Computed values

Calculations on CuAu-ordered Al₀.₅Ga₀.₅N in P-4m2, tetragonal with PBE yield a volume of 11.2 Å^3/atom.
As measured, unstrained LiNbO3 (R-3c) has a = 5.138, c = 13.499 Å (diffraction). As measured, unstrained LiNbO3 (point group 3m, R3c) has a density of 4.7 g/cm³ (single crystal). With PBEsol, we obtain for paraelectric LiNbO3 in R-3c (-1.5% biaxial strain in the (0001) plane) a lattice parameter a of 5.106 Å, a c-axis lattice parameter of 13.80 Å, a D_calc of 4.729 g/cm^3, a mean nearest-neighbour distance of 1.932 Å, a d_min(Li–first shell) of 1.921 Å and a largest Li–ligand distance in the first coordination shell of 1.921 Å.
With GW (G0W0@PBE), we obtain for GeSiN2O in P21 (+2.25% biaxial strain in the (100) plane, other dimensions held) a computed band gap of 5.23 eV.
Measurements on HfSiO4 (I41/amd) find a volume of 10.73 Å³/atom (diffraction). Calculations on hafnium silicate in F-43m, cubic with PBE (remark: doubtful) yield a volume of 23.5 Å^3/atom.